Calculated properties

| Formula | Symmetry | Case | experiment | Theory | Result |
|---|---|---|---|---|---|
| ordered Si0.5Ge0.5 | P-6m2, #187 | (10-10) biaxial strain, ε = -2.4% | - | GGA-PBEsol | compression modulus 95 GPa |
| RbO3Cl | R3m, #160 | - | - | DFT-LDA | electron band mass 1.22 m_e |
| B19 MoIr | Pmma, #51 | - | volume = 14.64 Å³/atom (diffraction) | GGA-PBEsol | volume per atom 14.5 A^3/atom |
| NbW2 | I4/mmm, #139 | - | - | rev-vdW-DF2 | ΔEf -0.04 eV atom⁻¹ |
| AuCuIn | F-43m, #216 | - | - | GGA-PBEsol | volume per atom 19.6 A^3/atom |
| TaWMoN3 | P3m1, #156 | - | - | GGA-PBEsol | ΔEf -0.69 eV atom⁻¹ |
| LaMg3 | Fm-3m, #225 | - | volume = 26.16 Å³/atom (diffraction) | GGA-PBE | volume per atom 26.4 A^3/atom |
| InAl3Sb4 | P-43m | - | - | PET-OMAD-S (machine-learned potential) | Vickers hardness (empirical model) 3.989 GPa; isotropic aggregate VP 4.235 km s⁻¹; shear sound speed (polycrystalline) 2.378 km s⁻¹; θD^el 252.6 K |
| α-elemental boron | R-3m, #166 | (0001) biaxial strain, ε = -3% | unstrained B (R-3m): volume = 7.32 Å³/atom (diffraction) | r²SCAN+rVV10 | volume per atom 6.8 A^3/atom |
| α-Ti | P63/mmc | - | volume = 17.66 Å³/atom (diffraction) | r²SCAN | volume per atom 17.3 A^3/atom |
| delafossite copper(I) gallium oxide | R-3m, #166 | - | volume = 11.32 Å³/atom (diffraction) | MACE-MPA-0 (machine-learned potential) | volume per atom 11.5 A^3/atom |
| dipotassium telluride (K2Te) | Fm-3m, #225 | - | volume = 46.50 Å³/atom (diffraction) | GGA-PBE | volume per atom 46.5 A^3/atom |